DFT results

r2SCAN meta-GGA predicts that Ti6Sn2P [P-62m] has a density of 5.86 g/cm3, an energy above the lowest-energy combination of other phases of -26 meV atom⁻¹, a cohesion energy of 4.87 eV/atom and a density of states at the Fermi level of 0.66 per eV per atom.

r2SCAN meta-GGA gives Ba1 Sn2 [P3̄m1, no. 164] a formation energy from the elements of -0.68 eV/atom.

AMSET without the carriers' screening of phonons (r2SCAN's bands fitted to HSE06's, with spin-orbit coupling) gives S2 Sb2 Te1 [R3̄m, no. 166] a fraction of electron scattering due to polar phonons in the pure crystal at 300 K of 94 %, a ratio of the maximum n-type power factor along the best axis to the worst-axis power factor at the same carrier concentration (AMSET, 300 K) of 4.0, an AMSET-calculated best-axis power factor (PF) at 300 K, maximized over electron concentration of 21.6 μW/(cm K²), an electrical conductivity at an electron concentration of 10¹⁹ cm⁻³ and 300 K (AMSET) of 283 S/cm and a μe (n = 10¹⁹ cm⁻³, 300 K, AMSET) of 177 cm²/Vs.

r2SCAN, with independent particles predicts that Cu1 P1 Pd5 [P4/mmm, no. 123] has an optical constant k of the film at 248 nm of 1.87 and a n_film(248 nm) of 1.36.

r2SCAN with independent particles and HSE06's gap, at 589 nm predicts that B2 O6 Pb1 Ti1 [R3̄, no. 148] has a Δn at 589 nm (for hν < direct Eg) of 0.076 and a real part of the refractive index at 589 nm (provided the direct gap exceeds the photon energy) of 2.13.

Experiment gives ZnSnF6 (R-3) a volume of 13.55 Å³/atom (diffraction). r2SCAN meta-GGA predicts that ZnSnF6 [R-3] has a volume of 13.3 A^3/atom.

r2SCAN meta-GGA gives La5 Zn2 [C2/c, no. 15] (treated as non-magnetic) a volume of 30.6 A^3/atom.

HSEsol predicts that Bi4MgTe7 [P-3m1] has a calculated energy gap of 0.86 eV.

r2SCAN+U predicts that Ge1 Ni6 O8 [Fm3̄m, no. 225] has a largest site-resolved magnetic moment of 1.67 Bohr magnetons, a μ_0M_s of 0.00 T and an energy by which FM order is favored over the best competing order of -99 meV per magnetic atom.

r2SCAN+rVV10 gives Cs1 O2 P1 S1 [P1̄, no. 2] a formation energy from the elements of -1.93 eV/atom.

r2SCAN+rVV10 predicts that CuZr2S4 [Fd-3m] has a B0 of 99 GPa.

r2SCAN meta-GGA predicts that TaSbO4 [P-1] has a highest principal lattice thermal conductivity (LTC) at 300 K from an r2SCAN phonon BTE calculation of 2.27 W/(m K).

r2SCAN+rVV10 gives the (120) facet of trisodium phosphate [Pmn2₁, no. 31] a specific surface energy of 0.55 J m⁻².

Experiment gives ZnTe (F-43m) a bulk modulus of 50 GPa. GGA-PBEsol gives zinc telluride a B0 of 50 GPa.

r2SCAN meta-GGA gives lanthanum oxyorthosilicate [P2₁/c, no. 14] a modulus of rigidity (G) of 45 GPa and a modulus of elasticity of 117 GPa.

r2SCAN meta-GGA gives As2 Se1 Y3 [Immm, no. 71] a B0 of 83 GPa.

PBEsol with the coupling to phonons gives C4 Nb3 Ti1 [Cmmm, no. 65] a Sommerfeld constant γ of 10.77 mJ/(mol K²).

r2SCAN meta-GGA gives NaCrP2S6 [P21/c] a magnetic moment of 0.00 Bohr magnetons per atom.

r2SCAN meta-GGA predicts that Ag3 Ba2 In2 [Cmcm, no. 63] has a volume of 28.9 A^3/atom.

HSE06 hybrid DFT gives gurimite (barium orthovanadate) a magnetic moment of 0.00 Bohr magnetons per atom.

Boltzmann equation in r2SCAN predicts that Pt3Bi2S2 [I213] has an average phonon broadening relative to mode frequency at 300 K from the BTE with the r2SCAN functional of 8.40 %.

r2SCAN meta-GGA predicts that La1 Mg4 Ni1 [P6̄2m, no. 189] has a B0 of 48 GPa.

r2SCAN meta-GGA predicts that As1 Ca1 Cu1 [P6₃/mmc, no. 194] has a B0 of 71 GPa.

GGA-PBEsol gives Li1 Pd1 [P6̄m2, no. 187] a phonon contribution to the resistivity at T = 300 K along the best-conducting axis of 2.78 μΩ cm, a ratio of the resistivity along the least conductive direction to that along the most conductive of 3.46, a resistivity due to phonon scattering at 77 K, calculated with Ziman's formula of 0.55 μΩ cm, a temperature coefficient of resistivity (TCR) due to electron-phonon scattering at 300 K of 0.370 % per K, a Drude transport lifetime τtr at T = 300 K of 33.6 fs and a PBEsol plasma energy of 6.32 eV.

r2SCAN meta-GGA predicts that Sc2Nb3Ge3 [Amm2] has a density of 6.77 g/cm3, an energy above the lowest-energy combination of other phases of 17 meV atom⁻¹, a cohesion energy of 5.58 eV/atom and a density of states at the Fermi level of 0.45 per eV per atom.

Meep, on r2SCAN predicts that SrZn2Sb2 [P-3m1] has a wire-grid extinction ratio (ER) at λ = 365 nm of 42.9 dB and a wire grid polarizer transmission (365 nm) of 62 %.

strained cells' levels (r2SCAN, without spin-orbit coupling) predicts that Sr1 Te2 [I4/mcm, no. 140] has a deformation potential constant for holes of 2.8 eV.

r2SCAN with independent particles and HSE06's gap, at long wavelengths gives Ca2 Hf7 O16 [R3̄, no. 148] (gap: HSE06, wavelength: 589, thickness: 500) a long-wavelength refractive index (IPA) of 2.005 and a static birefringence Δn (IPA) of 0.026.

Boltzmann transport at a constant relaxation time (r2SCAN's bands fitted to HSE06's, with spin-orbit coupling) predicts that ilmenite-type CuVO3 [R-3] (temperature: 900, bands: hse06) has an undoped Seebeck coefficient at 900 K of -248 uV/K.

r2SCAN meta-GGA gives Er3Pt [Pnma] (remark: 4f levels left out) a calculated energy gap of 0.00 eV.

Ziman's formula (on r2SCAN's electron-phonon coupling, with PBEsol's spin-orbit correction) gives Sr2Pt3 [Cmce] a temperature coefficient of the phonon-limited resistivity at 300 K (r2SCAN, with any spin-orbit correction) of 0.343 % per K.

r2SCAN meta-GGA predicts that Ag5 Al2 Mg1 [I4/mmm, no. 139] has a square root of the Fermi-surface average of v_F² of 12.40 10⁵ m/s, an intraband plasma frequency for a-axis polarisation of 7.17 eV, a b-axis plasma frequency of 7.17 eV and a c-axis plasma frequency of 7.65 eV.